Crystal	Space group	Case	Method	Remark	Result	experimental value
N<sub>2</sub>PV<sub>6</sub>	P-31m, no. 162	-	revTPSS	-	density of electronic states g(E) within roughly 0.2 eV on either side of the Fermi level 0.680 states/eV per atom	-
CdCuInO<sub>3</sub>	P3m1, no. 156	pressure: 20 GPa	LDA (VWN)	-	density of electronic states g(E) within roughly 0.2 eV on either side of the Fermi level 0.291 states/eV per atom	-
EuPd<sub>2</sub>Sn<sub>2</sub>	P4/nmm, no. 129	-	r²SCAN	doubtful	density of electronic states g(E) within roughly 0.2 eV on either side of the Fermi level 0.839 states/eV per atom; spin polarization near the Fermi level 48.48 %	-
HfP<sub>2</sub>Sr	R-3m, no. 166	pressure: 0.5 GPa	LDA	-	density of electronic states g(E) within roughly 0.2 eV on either side of the Fermi level 0.159 states/eV per atom; mean Fermi velocity ⟨v<sub>F</sub>⟩ 6.198 10⁵ m/s	-
FeCl2	R-3m	-0.75% biaxial strain in the (0001) plane	vdW-DF2	-	density of electronic states g(E) within roughly 0.2 eV on either side of the Fermi level 1.068 states/eV per atom; mean Fermi velocity ⟨v<sub>F</sub>⟩ 1.112 10⁵ m/s; spin polarization near the Fermi level -100 %; maximum local spin moment 3.557 μ_B	unstrained FeCl2 (hexagonal, R-3m): ordered moment = 4.4 μB (for Fe, neutron diffraction)
InO<sub>2</sub>SbSe<sub>2</sub>	Cmmm, no. 65	-	PBE	-	density of electronic states g(E) within roughly 0.2 eV on either side of the Fermi level 0.370 states/eV per atom	-
AlIn<sub>2</sub>Sb<sub>3</sub>	P-3m1, no. 164	-	PBE	-	density of electronic states g(E) within roughly 0.2 eV on either side of the Fermi level 0.626 states/eV per atom	-
TiNbAl6	C2/m	-3.6% biaxial strain in the (100) plane	PBEsol	-	density of electronic states g(E) within roughly 0.2 eV on either side of the Fermi level 0.280 states/eV per atom; E<sub>strain</sub> 43.45 meV/atom; mean in-plane stress σ<sub>∥</sub> (positive = tensile) -13.17 GPa	-
GaMn<sub>3</sub>	Pm-3n, no. 223	+1% [111] uniaxial strain	PBEsol	-	density of electronic states g(E) within roughly 0.2 eV on either side of the Fermi level 1.428 states/eV per atom; spin polarization near the Fermi level 32.38 %; maximum local spin moment 0.307 μ_B; E<sub>strain</sub> 0.647 meV/atom; uniaxial stress (tension positive) 1.988 GPa	unstrained GaMn3 (I4/mmm): ordered moment = 2 μB (powder, for Mn, neutron diffraction)
MnFeNi2	C2/m	+2% uniaxial strain along [100], other dimensions held	PBEsol	not the ground state	density of electronic states g(E) within roughly 0.2 eV on either side of the Fermi level 1.501 states/eV per atom; mean Fermi velocity ⟨v<sub>F</sub>⟩ 2.214 10⁵ m/s; spin polarization near the Fermi level 3.43 %; maximum local spin moment 2.199 μ_B	-
Ag3Al5	P4/mmm	+3% biaxial strain in the (001) plane	LDA	-	density of electronic states g(E) within roughly 0.2 eV on either side of the Fermi level 0.352 states/eV per atom	-
Y2Co2AlAs	P4mm	-	PBEsol	-	density of electronic states g(E) within roughly 0.2 eV on either side of the Fermi level 0.893 states/eV per atom; spin polarization near the Fermi level 23.91 %; maximum local spin moment 0.273 μ_B	-
AgBiCuSn	P3m1, no. 156	-	PBEsol	-	density of electronic states g(E) within roughly 0.2 eV on either side of the Fermi level 0.382 states/eV per atom; mean Fermi velocity ⟨v<sub>F</sub>⟩ 8.628 10⁵ m/s	-
CoNi<sub>2</sub>Pd<sub>3</sub>Si<sub>3</sub>	I-4m2, no. 119	pressure: 3 GPa	PBEsol	-	density of electronic states g(E) within roughly 0.2 eV on either side of the Fermi level 0.650 states/eV per atom	-
MoSSe<sub>3</sub>Ti	P3m1, no. 156	-	r2SCAN+rVV10	-	density of electronic states g(E) within roughly 0.2 eV on either side of the Fermi level 0.145 states/eV per atom	-
ordered Sn<sub>0.5</sub>Ge<sub>0.25</sub>Si<sub>0.25</sub>	Pmm2, no. 25	-	WC	-	density of electronic states g(E) within roughly 0.2 eV on either side of the Fermi level 0.057 states/eV per atom	-
FeGeTa	P-62m, no. 189	-	r²SCAN	-	density of electronic states g(E) within roughly 0.2 eV on either side of the Fermi level 0.655 states/eV per atom; spin polarization near the Fermi level -17.64 %; maximum local spin moment 2.051 μ_B	-
Fe<sub>3</sub>Ni<sub>2</sub>Pd	C2/m, no. 12	under biaxial strain of -2% in the (001) plane	WC	-	density of electronic states g(E) within roughly 0.2 eV on either side of the Fermi level 0.792 states/eV per atom; spin polarization near the Fermi level -58.48 %; maximum local spin moment 2.747 μ_B	-
anti-CdI2-type Ti2O	P-3m1	+1.5% biaxial strain in the (0001) plane, other dimensions held	PBEsol	-	density of electronic states g(E) within roughly 0.2 eV on either side of the Fermi level 0.374 states/eV per atom; E<sub>strain</sub> 7.122 meV/atom; mean in-plane stress σ<sub>∥</sub> (positive = tensile) 6.301 GPa	-
B<sub>2</sub>CLuNi<sub>2</sub>	I4/mmm, no. 139	-	PW91	doubtful: the average over energy may be far from the value at the Fermi level itself, and can even change the other way	density of electronic states g(E) within roughly 0.2 eV on either side of the Fermi level 0.506 states/eV per atom	-
SiTa	Cmmm, no. 65	-	r²SCAN	-	density of electronic states g(E) within roughly 0.2 eV on either side of the Fermi level 0.384 states/eV per atom; mean Fermi velocity ⟨v<sub>F</sub>⟩ 8.924 10⁵ m/s	-
W4Ti3	I4mm	-	r²SCAN	-	density of electronic states g(E) within roughly 0.2 eV on either side of the Fermi level 0.807 states/eV per atom; spin polarization near the Fermi level 6.87 %; maximum local spin moment 0.723 μ_B	-
Au<sub>3</sub>InSe<sub>2</sub>	Pmmm, no. 47	-	r²SCAN	doubtful: the k-mesh, or the interpolation on it, may be too coarse	density of electronic states g(E) within roughly 0.2 eV on either side of the Fermi level 0.329 states/eV per atom	-
Ga<sub>3</sub>Pd<sub>7</sub>	C2/m, no. 12	-	r2SCAN+D3(BJ)-ATM	-	density of electronic states g(E) within roughly 0.2 eV on either side of the Fermi level 0.273 states/eV per atom	-